PBE+D3 run on cubic InTe in Fm-3m finished: DOS within ~0.2 eV of EF = 0.482 states/eV per atom, average band velocity magnitude at EF = 9.620 10⁵ m/s, direction-averaged Drude plasma frequency = 6.592 eV, direction-averaged resistivity scaling figure of merit (ρ0λ) = 12.01 10⁻¹⁶ Ω m²
PBE+D3 run on B1 LaS, at 1.5 GPa finished: DOS within ~0.2 eV of EF = 0.545 states/eV per atom, average band velocity magnitude at EF = 7.228 10⁵ m/s, direction-averaged Drude plasma frequency = 5.894 eV, direction-averaged resistivity scaling figure of merit (ρ0λ) = 10.93 10⁻¹⁶ Ω m²
PBE run on tetragonal AgTi in P4/nmm, on the lattice of TiCd finished: DOS within ~0.2 eV of EF = 0.849 states/eV per atom
RPBE run on hexagonal Cu3Al in P-6m2, on the lattice of NiCu3 finished: DOS within ~0.2 eV of EF = 0.257 states/eV per atom, average band velocity magnitude at EF = 8.137 10⁵ m/s
r2SCAN run on rock-salt ZrC, at 2 GPa finished: DOS within ~0.2 eV of EF = 0.134 states/eV per atom, direction-averaged Drude plasma frequency = 3.220 eV, direction-averaged resistivity scaling figure of merit (ρ0λ) = 32.48 10⁻¹⁶ Ω m²
PBEsol run on rock-salt HfN, at 3 GPa finished: DOS within ~0.2 eV of EF = 0.299 states/eV per atom, average band velocity magnitude at EF = 11.05 10⁵ m/s, direction-averaged Drude plasma frequency = 9.390 eV, direction-averaged resistivity scaling figure of merit (ρ0λ) = 6.462 10⁻¹⁶ Ω m² [experimental value: HfN (Fm-3m): plasma energy = 7.3 eV (film, 295 K, Drude-Lorentz fit to published optical spectra)]
PBE run on cubic Hg2Ge in Fm-3m finished: DOS within ~0.2 eV of EF = 0.401 states/eV per atom, average band velocity magnitude at EF = 8.840 10⁵ m/s, Hill-averaged shear modulus GH = 3.84 GPa, VRH-averaged elastic modulus E = 11.17 GPa, elastic stiffness coefficient c11 = 50.31 GPa, elastic stiffness coefficient c12 = 36.53 GPa
PBE run on trigonal Zr2NbCN2 in P3m1 finished: DOS within ~0.2 eV of EF = 0.323 states/eV per atom
WC run on Zr4CN3 in P4/mmm finished: DOS within ~0.2 eV of EF = 0.315 states/eV per atom
PBE run on tetragonal CuTi in P4/mmm, on the lattice of MoCu finished: DOS within ~0.2 eV of EF = 0.894 states/eV per atom, average band velocity magnitude at EF = 4.373 10⁵ m/s, maximum site-projected spin moment = 0.000 μ_B
r2SCAN run on trigonal HfTi2CN2 in P3m1 finished: DOS within ~0.2 eV of EF = 0.355 states/eV per atom
r2SCAN+D3(BJ) run on tetragonal NbTiCN in P4/mmm finished: DOS within ~0.2 eV of EF = 0.371 states/eV per atom, average band velocity magnitude at EF = 7.405 10⁵ m/s, Hill-averaged shear modulus GH = 214.5 GPa, VRH-averaged elastic modulus E = 522.6 GPa, elastic stiffness coefficient c11 = 572.8 GPa, elastic stiffness coefficient c12 = 200.9 GPa [experimental value: NbTiCN (alloy, Fm-3m): Young's modulus = 460 GPa (sound velocity)]
PBEsol run on Sb4C3 in R-3m finished: DOS within ~0.2 eV of EF = 0.247 states/eV per atom, Hill-averaged shear modulus GH = 39.28 GPa, VRH-averaged elastic modulus E = 97.18 GPa, elastic stiffness coefficient c11 = 173.7 GPa, elastic stiffness coefficient c12 = 52.06 GPa, elastic stiffness coefficient c13 = 19.94 GPa
WC run on body-centered cubic Rb, +0.8% biaxial strain in the (001) plane finished: DOS within ~0.2 eV of EF = 0.887 states/eV per atom, average band velocity magnitude at EF = 7.324 10⁵ m/s
AM05 run on tetragonal AlPt2Ta in P4/mmm finished: DOS within ~0.2 eV of EF = 0.649 states/eV per atom, average band velocity magnitude at EF = 4.566 10⁵ m/s
PBEsol run on hexagonal WTiN2 in P-6m2, on the lattice of HfWN2 finished: DOS within ~0.2 eV of EF = 0.148 states/eV per atom, average band velocity magnitude at EF = 2.242 10⁵ m/s